Computed values

## BaMg2Si2O7 in Cmcm
r2SCAN, harmonic results
frequency of the lowest-lying optic mode at the Brillouin-zone centre (r²SCAN, imaginary taken as negative): 65 1/cm
highest optical phonon frequency at the Gamma point calculated with r2SCAN without LO/TO splitting: 1030 1/cm
ω_min at cell-doubling q-points (r2SCAN, negative if imaginary): 37 1/cm
phonon ω_min (r2SCAN, negative if imaginary, else 0): 0 1/cm
highest frequency in the r²SCAN phonon dispersion: 1079 1/cm
avg. phonon freq. (DFT, r2SCAN): 448 1/cm

## CoMn4N5 in I4/m
r2SCAN, harmonic results
frequency of the lowest-lying optic mode at the Brillouin-zone centre (r²SCAN, imaginary taken as negative): 188 1/cm
highest optical phonon frequency at the Gamma point calculated with r2SCAN without LO/TO splitting: 505 1/cm
ω_min at cell-doubling q-points (r2SCAN, negative if imaginary): 123 1/cm
phonon ω_min (r2SCAN, negative if imaginary, else 0): 0 1/cm
highest frequency in the r²SCAN phonon dispersion: 548 1/cm
avg. phonon freq. (DFT, r2SCAN): 326 1/cm

## TaC in P63/mmc
r2SCAN, harmonic results
frequency of the lowest-lying optic mode at the Brillouin-zone centre (r²SCAN, imaginary taken as negative): 65 1/cm
highest optical phonon frequency at the Gamma point calculated with r2SCAN without LO/TO splitting: 733 1/cm
ω_min at cell-doubling q-points (r2SCAN, negative if imaginary): 53 1/cm
phonon ω_min (r2SCAN, negative if imaginary, else 0): 0 1/cm
highest frequency in the r²SCAN phonon dispersion: 733 1/cm
avg. phonon freq. (DFT, r2SCAN): 389 1/cm

## γ-AgI, element: Ag
r2SCAN+rVV10, harmonic results
frequency of the lowest-lying optic mode at the Brillouin-zone centre (r²SCAN, imaginary taken as negative): 104 1/cm
highest optical phonon frequency at the Gamma point calculated with r2SCAN without LO/TO splitting: 104 1/cm
ω_min at cell-doubling q-points (r2SCAN, negative if imaginary): 13 1/cm
phonon ω_min (r2SCAN, negative if imaginary, else 0): 0 1/cm
highest frequency in the r²SCAN phonon dispersion: 125 1/cm
avg. phonon freq. (DFT, r2SCAN): 77 1/cm
observed: AgI (P63mc): highest zone-centre phonon 112 cm⁻¹ (nanostructure, Raman scattering)